First-principles data

compound & space group & case & functional & result & observed \\
\hline
rhombohedral TaBi$_{6}$O$_{12}$ & R$\bar{3}$, No. 148 & - & r2SCAN+rVV10 & minimum plasma energy over polarizations 0.88 eV; E$_{p}$,mid/E$_{p}$,max of the three principal plasma energies 1; solar absorptivity of a planar surface 82 %; luminous transmittance in daylight (10 nm film) 88 %; Q$_{LSP}$ (−ε′/ε″) at 633 nm 0.00; R(633 nm) 15 % & - \\
hexagonal AlGaO$_{3}$ & P6$_{3}$/mmc, No. 194 & temperature: 300, grain: 20 & Boltzmann equation in PET-MAD, on a structure that the potential relaxed and DFT didn't & average κ$_{L}$ at room temperature (MLIP, BTE) 10.92 W/m-K; largest principal value of the lattice thermal conductivity tensor at room temperature (machine learning interatomic potential, phonon BTE) 11.03 W/m-K; lowest principal lattice thermal conductivity (LTC) at room temperature from a phonon BTE calculation with a machine learning potential (MLP) 10.69 W/m-K; ratio of maximum to minimum directional lattice thermal conductivity at room temperature from the Boltzmann transport equation with a machine learning interatomic potential 1.03; orientation-averaged phonon thermal conductivity at room temperature excluding phonon-isotope scattering (BTE with MLIP force constants) 11.00 W/m-K; phonon ⟨Γ/ω⟩ at room temperature (MLIP, BTE) 2.40 % & - \\
CaNb2O6 & Pnma & - & r²SCAN & cell volume per atom 12.4 Å3/atom & CaNb2O6 (Pbcn): volume 12.41 Å³/atom (diffraction) \\
monoclinic ZrPb$_{6}$O$_{8}$ & P2$_{1}$/c, No. 14 & gap: HSE06, wavelength: 248, period: 100, width: 30, height: 180 & r2SCAN with the gap of HSE06, with independent particles & film refractive index at 248 nm 2.78; Im(ñ) of the film at 248 nm 1.59 & - \\